Calculated properties

AlB2-type yttrium diboride in P6/mmm, P = 3 GPa; GGA-PBEsol; ρ(300 K) 12.5 μΩ-cm [expt.: YB2 (P6/mmm) at ambient pressure: resistivity = 39 μΩ cm (298 K)]
δ-AuSn, (112̄0)-plane biaxial strain: +1.6%, cell clamped out of plane; GGA-PBEsol; ρ(300 K) 11.6 μΩ-cm [expt.: unstrained AuSn (nickel arsenide structure, P63/mmc): resistivity = 10 μΩ cm (298 K, approximate)]
RbO2 in I4/mmm; GGA-PBEsol (remark: doubtful); ρ(300 K) 72.7 μΩ-cm
Ta in Im-3m, +3% biaxial strain in the (001) plane; r²SCAN; ρ(300 K) 17.7 μΩ-cm [expt.: unstrained Ta (Im-3m): resistivity = 13.5 μΩ cm (bulk)]
TaNb in P4/nmm; GGA-PBEsol; ρ(300 K) 17.0 μΩ-cm [expt.: Nb0.5Ta0.5 (alloy, Im-3m): resistivity = 16.66 μΩ cm (300 K, drawn wire)]
hexagonal rhenium diboride in P6₃/mmc, ε_[0001] = +0.5%, uniaxial; r²SCAN; ρ(300 K) 6.2 μΩ-cm
Hf₂TiZrN₄ in I4̄m2; r²SCAN; ρ(300 K) 25.5 μΩ-cm
fluorite-type lanthanum dihydride, P = 2.5 GPa; GGA-PBEsol; ρ(300 K) 15.4 μΩ-cm [expt.: LaH2 (Fm-3m) at ambient pressure: resistivity = 30 μΩ cm (295 K)]